I2O5 (P21/c): calculated and measured properties

### Highest zone-center phonon (calculated without LO-TO splitting)
| source | value | notes |
|---|---|---|
| r²SCAN+rVV10 | 838 cm⁻¹ | calculated |
| DFT-r2SCAN | 845 cm⁻¹ | calculated |
| r²SCAN+D4 | 843 cm⁻¹ | calculated |
| lab | 834 cm⁻¹ | Raman spectroscopy |

### Formation energy
| source | value | notes |
|---|---|---|
| r²SCAN+rVV10 | -0.289 eV/atom | calculated |
| DFT-r2SCAN | -0.221 eV/atom | calculated |
| r²SCANh | -0.169 eV/atom | calculated |
| r²SCAN+D4 | -0.269 eV/atom | calculated |
| lab | -158.1 kJ/mol, or -0.2341 eV/atom | formation enthalpy, 298 K |
| lab | -158.2 kJ/mol, or -0.2342 eV/atom | formation enthalpy |
| lab | -158.07 kJ/mol, or -0.23404 eV/atom | formation enthalpy, 298 K |

### Density
| source | value | notes |
|---|---|---|
| r²SCANh | 5.09 g/cm³ | calculated |
| DFT-r2SCAN | 5.04 g/cm³ | calculated |
| r²SCAN+rVV10 | 5.3 g/cm³ | calculated |
| r²SCAN+D4 | 5.2 g/cm³ | calculated |
| lab | 4.98 g/cm³ | 298 K |
| lab | 5.08 g/cm³ | - |
| lab | 5.09 g/cm³ | single crystal, X-ray density, X-ray diffraction |